| compound | space group | system | functional | remark | result | observed |
|---|---|---|---|---|---|---|
| TaNbInC | P$\bar{6}$m2, #187 | - | r2SCAN | - | phonon-limited resistivity at 300 K 23.4 μΩ cm | - |
| Gd$_{2}$MnFe$_{2}$ | Immm, #71 | pressure: 5 GPa | PBEsol | - | net moment 2.64 μB/atom | - |
| SrBi$_{2}$TiO$_{6}$ | R3, #146 | pressure: 4 GPa | r2SCAN | - | lowest optical phonon at the zone centre (negative if imaginary) 92.99 cm⁻¹; mean electronic relative permittivity 5.789; long-wavelength refractive index (mean over directions) 2.406; birefringence (extraordinary less ordinary index) -0.165 | - |
| Ag$_{4}$Pd$_{4}$Ge | I4/mmm, #139 | - | PBEsol | - | density of states within about 0.2 eV of the Fermi level 0.398 states/eV per atom; shear modulus (Hill average) 41.20 GPa; Young's modulus (Hill average) 113.4 GPa; elastic constant C11 261.6 GPa; elastic constant C12 89.29 GPa; elastic constant C13 124.7 GPa | - |
| Sc$_{3}$PdC | I4/mcm, #140 | - | r2SCAN | - | volume 17.6 Å³/atom | - |
| MnVCo$_{6}$Ga$_{4}$ | C2/m, #12 | - | PBEsol | - | lattice constant a 8.030 Å; lattice constant b 5.698 Å; lattice constant c 6.325 Å; density 8.946 g/cm³; mean distance to the nearest neighbour 2.423 Å; β of the conventional cell 108.7 ° | - |
| Sr$_{3}$BAsO$_{3}$ | P6$_{3}$/mmc, #194 | using the Ca$_{3}$BAsO$_{3}$ cell parameters | HSE06 | - | theoretical band gap 3.06 eV | - |
| YAu$_{2}$As$_{2}$ | P$\bar{3}$m1, #164 | - | optB88-vdW | - | volume 22.1 Å³/atom | - |
| NbWRu₆Si₄ | I4/mmm, no. 139 | at 4 GPa | HISS | - | density of states within about 0.4 eV of the Fermi level 0.317 states/eV per atom | - |
| MgPb$_{3}$SnS$_{5}$ | R3m, #160 | - | r2SCAN+SOC | - | volume 24.3 Å³/atom | - |
| Ge$_{4}$SnSSe$_{4}$ | R3m, #160 | +2.25% uniaxial strain parallel to [1$\bar{1}$00] | r2SCAN | - | volume 24.2 Å³/atom | - |
| Bi$_{7}$SbSe$_{12}$ | Pm, #6 | - | r2SCAN+D3(BJ) | - | mean electron mass 0.42 m_e | - |
| TaPSe | Immm, #71 | - | r2SCAN | - | elastic Debye temperature 380.6 K | - |
| Sc$_{2}$InN | R$\bar{3}$m, #166 | - | LDA | - | density of states within about 0.2 eV of the Fermi level 0.541 states/eV per atom; mean Fermi velocity 4.379 10⁵ m/s | - |
| rhombohedral KNbO3 | R3m | - | r2SCAN+D3(BJ) | without LO-TO splitting | top optical phonon 588 cm-1 | highest zone-centre phonon = 600 cm⁻¹ (A1(TO) frequency) |
| CaAl2Si2-type BaCd$_{2}$As$_{2}$ | P$\bar{3}$m1, #164 | - | r2SCAN | - | lattice constant a 4.551 Å; lattice constant c 7.738 Å; density 6.126 g/cm³; mean distance to the nearest neighbour 2.869 Å; shortest distance from As to its first shell of neighbours 2.755 Å; longest distance from As to its first shell of neighbours 2.829 Å | a = 4.513, c = 7.674 Å |
| IrPt3 | I4/mmm | - | r2SCAN+rVV10 | - | density of states within about 0.2 eV of the Fermi level 1.455 states/eV per atom; mean Fermi velocity 3.669 10⁵ m/s; Drude plasma energy (mean over directions) 6.821 eV; Drude plasma energy (in the basal plane) 7.326 eV; Drude plasma energy (along c) 5.680 eV; resistivity times mean free path, ρλ (mean over directions) 4.946 10⁻¹⁶ Ω m² | - |
| CaMgY$_{4}$O$_{8}$ | Amm2, #38 | - | r2SCAN+D3(BJ) | doubtful: the cell and its end members may not have kept one structure | energy of mixing from CaY2O4 and MgY2O4 in the Cmcm structure 3.386 meV/atom | - |
| RhNi$_{3}$ | I4/mmm, #139 | - | PET-OMat-S (machine-learned potential) | - | volume 11.7 Å³/atom | - |
| HfW | P2$_{1}$/m, #11 | - | r2SCAN | - | electron-phonon coupling constant λ 0.767; electrons' mean free path at 300 K 3.355 nm | - |
| BNbO$_{4}$ | F$\bar{4}$3m, #216 | biaxial ε$_{∥}$ = +1%, (001) plane | r2SCAN | without LO-TO splitting | top optical phonon 1125 cm-1 | - |
| In$_{3}$N$_{2}$P | P3m1, #156 | - | SevenNet-0 (machine-learned potential) | - | lowest optical phonon at the zone centre (negative if imaginary) 17.42 cm⁻¹ | - |
| SrCa$_{3}$S$_{4}$ | P4/mmm, #123 | under uniaxial strain of +1.5% in the [110] direction, other dimensions fixed | BEEF-vdW | - | lowest optical phonon at the zone centre (negative if imaginary) 71.75 cm⁻¹ | - |
| VMo$_{3}$ | Fm$\bar{3}$m, #225 | using the VCr$_{3}$ cell parameters | PBEsol | - | density of states within about 0.2 eV of the Fermi level 0.477 states/eV per atom; mean Fermi velocity 7.723 10⁵ m/s | - |
| 1T-TiTe$_{2}$ | - | +1.5% uniaxial strain parallel to [1$\bar{1}$00] | rev-vdW-DF2 | - | density of states within about 0.2 eV of the Fermi level 0.506 states/eV per atom; mean Fermi velocity 3.984 10⁵ m/s; energy relative to the unstrained cell 1.224 meV/atom; uniaxial stress, positive in tension 1.018 GPa | - |
| AlB3P2As2 | Cmm2 | - | PET-MAD-S 1.6 (machine-learned potential) | - | volume 14.8 Å³/atom | - |
| YZnAs | P$\bar{6}$m2, #187 | - | PBEsol | without LO-TO splitting | top optical phonon 250 cm-1 | - |
| AgMg$_{2}$AlTe$_{4}$ | I$\bar{4}$2m, #121 | pressure: 1.5 GPa | SevenNet-0 (machine-learned potential) | - | volume 31.7 Å³/atom | - |
| CsCo2P2 | I4/mmm | - | LDA (VWN) | - | density of states within about 0.2 eV of the Fermi level 0.448 states/eV per atom | - |
| BaPd$_{2}$Au | R$\bar{3}$m, #166 | - | HSE06 | doubtful: it includes the strain energy of another functional's geometry | energy of formation -0.63 eV/atom | - |
| Cd2ZnSe3 | P3m1 | - | OFR2 | - | volume 26.2 Å³/atom | - |
| Zr$_{4}$MoPd | P4/mmm, #123 | - | r2SCAN | - | density 7.903 g/cm³; mean distance to the nearest neighbour 2.888 Å; lattice constant a 3.382 Å; lattice constant c 10.42 Å; mean distance from the Zr site to its 14 nearest neighbours 3.165 Å | - |